With PW91, we obtain for the (11-20) facet of GaVC2 (space group P63mc, hexagonal) (5.0 Å thick film) a calculated energy band gap of 0.35 eV.

Calculations on a nanosheet of MnPtSe2S2 with WC (remark: doubtful: it includes the strain energy of another functional's geometry) yield an enthalpy of mixing from the two-dimensional end members MnPtS4 and MnPtSe4 of the same structure type of 1.180 meV per atom.

With PBE+D3(BJ), we obtain for an As_S center in demicheleite-(Cl) (bismuth sulfochloride) (space group Pnma, orthorhombic) (1-in-8 replacement) a substitution energy of 2.25 eV.

Calculations on the (010) facet of ordered In0.5Al0.5P0.25As0.75 (space group Cm, monoclinic) (8.2 Å thick film) with DFT-LDA yield a calculated smallest direct gap of 1.424 eV.

With WC, we obtain for the (001) facet of NaCl-type scandium antimonide (5.9 Å thick film) (remark: doubtful: it includes the strain energy of another functional's geometry) a surface energy of 0.65 J/m2.

With PBE+D3, we obtain for ordered Ga0.5In1.5O3 (space group R3, rhombohedral) a volume per atom of 12.4 Å^3/atom.

Calculations on the (010) facet of CaPtGa (space group Pnma, orthorhombic) (4.4 Å thick film) with PET-OMat-S (machine-learned potential) yield a surface energy of 0.75 J/m2.

With DFT (PBE), we obtain for rubidium tantalate (space group P4mm, tetragonal) a unit cell dimension a of 3.851 Å, a lattice constant c of 5.757 Å, a mass density of 6.115 g cm⁻³, a mean nearest-neighbor separation of 2.110 Å and a mean Ta–neighbor distance (5 nearest neighbors) of 1.954 Å.

With DFT (PBEsol), we obtain for the (11-20) surface of In2AsSb (space group P3m1) (6.7 Å film) an electron affinity of 4.33 eV.

When CdS (P63mc) is measured, the electron affinity is 4.5 eV (approximate value). Calculations on the (11-20) facet of wurtzite cadmium sulphide (4.2 Å thick film) with DFT (PBE) yield an electron affinity of 3.85 eV.

Calculations on HfSnO4 (space group P-421m, tetragonal) with DFT (PBE) yield a calculated smallest direct gap of 2.387 eV.

With DFT (PBEsol), we obtain for a neutral Cu-on-Ag antisite in PdAgCu2 (space group P4/mmm) (32-atom cell) an average outward relaxation of the first-neighbor shell around the defect of -0.053 Å and a maximum host-atom displacement of 0.063 Å.

Calculations on a nanosheet of ordered Sn0.5Ge0.5S2 (space group P2/m, monoclinic) (2L) with PBE+D3(BJ) yield an electron affinity of 5.58 eV.

Calculations on the (001) facet of γ-lithium aluminum oxide (7.9 Å thick film) with HSE06@PBE yield an electron affinity of 2.21 eV.

With rev-vdW-DF2, we obtain for the (11-20) surface of GaAl2PAs2 (space group P3m1) (7.9 Å film) (remark: doubtful: it includes the strain energy of another functional's geometry) a surface energy of 0.87 J/m2.

With DFT (PBEsol), we obtain for a V_Ta (q = 0) center in TaTi3Si4 (space group Pmmm, orthorhombic) (32-atom supercell) an average outward relaxation of the first-neighbor shell around the defect of -0.065 Å and a maximum host-atom displacement of 0.105 Å.

Calculations on the (110) facet of indium bismuthide (space group F-43m, cubic) (9.7 Å thick film) with r2SCAN meta-GGA (remark: doubtful: it includes the strain energy of another functional's geometry) yield a surface energy of 0.32 J/m2.

Measurements on Sr2MgB2O6 (C2/m) find an optical gap of 7.21 eV (single crystal, UV cut-off edge in transmission). With PBE0@PBE, we obtain for Sr2MgB2O6 (space group C2/m, monoclinic) a calculated energy band gap of 7.42 eV.

With PBE0@PBE, we obtain for α-potassium hydrogen difluoride (space group I4/mcm, tetragonal) a calculated smallest direct gap of 10.25 eV.

With r2SCAN+D3(BJ)-ATM, we obtain for ordered Hf0.5Zr0.5PI (space group Pm, monoclinic) a volume per atom of 27.9 Å^3/atom.

Calculations on the (11-20) facet of wurtzite magnesium selenide (space group P63mc, hexagonal) (6.3 Å thick film) with PET-OMAD-S (machine-learned potential) yield a surface energy of 0.47 J/m2.

With DFT (PBEsol), we obtain for the (100) surface of CaPd2As2 (space group I4/mmm) (8.6 Å film) a mean nearest-neighbor separation of 2.573 Å, a film thickness (nucleus to nucleus) of 6.933 Å and a closest atom–atom distance of 2.430 Å.

Calculations on the (100) surface of Ta4RuNi (space group I422) (6.3 Å film) with DFT (PBE) yield a mean nearest-neighbor separation of 2.564 Å, a film thickness (nucleus to nucleus) of 4.401 Å and a closest atom–atom distance of 2.512 Å.

Calculations on an As_Te center (site 4 of 5) in Ge2BiSbTe5 (space group Cm, monoclinic) (1-in-20 replacement) with DFT (PBEsol) yield a unit cell dimension a of 13.44 Å, a b of 6.013 Å, a lattice constant c of 9.462 Å, a mean dopant-site bond length (CN = 5) of 2.833 Å and a relative change in mean atomic volume of -1.323 %.